Simulation summary

At the r²SCAN level, WLiNaO4 (No. 91) shows an atomic volume of 12 A^3/atom.
At the r²SCAN level, the (10-12) surface of HfZr2 (P6/mmm) shows a surface energy per unit area of 2.1 J m⁻².
At the B3LYP-D3(BJ) saddle energies with OrbMol vibrations in transition-state theory level, methyltin bis(dimethylamide) isopropylamide at a temperature of 150 °C shows a log10 selectivity towards oxide of 7.92.
As measured, Mg0.5Zn0.5O (alloy, P63mc) has a band gap of 4.5 eV (film). At the DD-r2SCANH with spin-orbit coupling level, ordered Mg0.5Zn0.5O (No. 166) shows a calculated E_g of 6.0 eV.
At the HSE (33% exact exchange) defect energies in mass action level, Ge-doped GaSb (10^19.65 cm⁻³) grown at 650 °C with an anion share of 0 shows a common logarithm of the number of holes per cubic centimeter of 19.65, a log10 of the compensating charge concentration in cm⁻³ of 15.85 and a dopant supersaturation of -0.315 eV.
In the lab, SrCl2 (Fm-3m) shows a volume of 28.23 Å³/atom (diffraction). At the r2SCAN+rVV10 level, SrCl2 (No. 129) shows an atomic volume of 26 A^3/atom.
According to VASP (PBEsol with hybrid band edges), GaSb, doped with 10^18.93 cm⁻³ Cd, grown at 700 °C with anion share 0.9 has a common logarithm of the number of holes per cubic centimeter of 18.94, an acceptor depth of 0.0118 eV, a decimal logarithm of the solubility in atoms per cubic centimetre of 20.02 and a dopant supersaturation of -0.472 eV.
According to r²SCAN, YZr2AlN (Cmcm) has a formation enthalpy of -1.0 eV per atom.
At the VASP (PBEsol with hybrid band edges) level, GaSb grown in a hydrogen ambient (10^−1 bar, 600 °C, anion share 0.2) with Zn at a doping level of 10^16.4 cm⁻³ and given a post-growth anneal at 400 °C shows a common logarithm of the number of holes per cubic centimeter of 18.50, an acceptor depth of 0.0107 eV, a log10 of the compensating charge concentration in cm⁻³ of 15.16, a decimal logarithm of the solubility in atoms per cubic centimetre of 20.09 and a dopant supersaturation of -0.959 eV.
According to our DFT code (PBEsol), Si: silicon with 1 Pt and 1 H added, structure 7ee4c1 has an energy referenced to the starting point of -0.04 eV.
At the r²SCAN level, a (001) slab of NiCsAs (No. 62) shows a WF of 2.1 eV.
At the r²SCAN level, Pd13Ca3Sb2 (No. 139) shows a formation enthalpy of -0.5 eV per atom.
According to HSE, NbTcO6 (R3) has a calculated smallest valence-to-conduction band separation at the same k-point of 2.75 eV.
According to r²SCAN, GaPdBa (No. 198) has a γ (most stable face and termination) of 0.42 J m⁻².
At the vdW-DF-cx level, TlIF6 (R-3) shows a ρ_calc of 5.21 g/cm^3 and an energy above the convex hull of competing phases of -10 meV atom⁻¹.
In experiments on YN (Fm-3m), the smallest direct gap is 1.45 eV (powder, optical absorption edge). According to r²SCAN, YN (No. 194) has a calculated smallest valence-to-conduction band separation at the same k-point of 0.66 eV.
According to r²SCAN, Tl2Ni4As3 (No. 160) has an atomic volume of 17 A^3/atom.
According to r²SCAN, Co2P3 (No. 36) (spin polarization neglected) has a formation enthalpy of -0.4 eV per atom.
According to r²SCAN, a (121) slab of Cu4Tm3Ge4 (No. 71) (remark: on (121), nearest to Ge and Tm) has a dissociation barrier of adsorbed NH3 (r2SCAN) of 1.17 eV and a TS energy for NH3 bond scission calculated with the r2SCAN meta-GGA of -0.10 eV.
At the r²SCAN level, a (110) slab of InPd2Sr2 (No. 15) shows a WF of 2.3 eV.
According to r²SCAN, double perovskite TaGdCa2O6 has a calculated smallest valence-to-conduction band separation at the same k-point of 4.31 eV.
At the r2SCAN+rVV10 level, InLa3I3 (No. 221) shows a formation enthalpy of -1.3 eV per atom.
As measured, BaCeO3 (Pnma) has an optical gap of 3.1 eV (powder, onset of absorption edge, air-annealed, optical transmission). At the HSE level, BaCeO3 (Pnma) shows a calculated smallest valence-to-conduction band separation at the same k-point of 4.13 eV.
At the r2SCAN+rVV10 level, PdYTe (No. 216) shows an atomic volume of 24 A^3/atom.
According to r²SCAN, KSrBiF6 (Cmcm) has a formation enthalpy of -3.3 eV per atom.
As measured, Fe2B (I4/mcm) has a formation enthalpy of -17 kcal/mol (298 K). According to r²SCAN, tetragonal Fe2B has a formation enthalpy of -0.2 eV per atom.
At the r²SCAN level, Rh2MgTe4 (No. 12) shows a calculated E_g of 0.0 eV.
According to r²SCAN, β-PbTeO3 has a total magnetic moment per atom of 0.0 Bohr magnetons per atom.
At the r²SCAN level, Rh3Zn2Ge (Cmcm) shows an atomic volume of 13 A^3/atom.
At the DFT code (PBEsol) level, HfO2: monoclinic HfO2 with 4 O added, structure 0745c8 shows an energy referenced to the starting point of -0.33 eV.
According to r²SCAN, Cu3ErCa2 (No. 156) (remark: 4f moments left out) has a total magnetic moment per atom of 0.0 Bohr magnetons per atom.
At the r2SCAN+rVV10 level, WBaS4 (No. 82) shows a total magnetic moment per atom of 0.0 Bohr magnetons per atom.